First-principles data

- rock-salt LaSb in Fm-3m, cubic: revPBE+D3 volume 33.4 Å³/atom; vs lab value: volume = 34.35 Å³/atom (diffraction)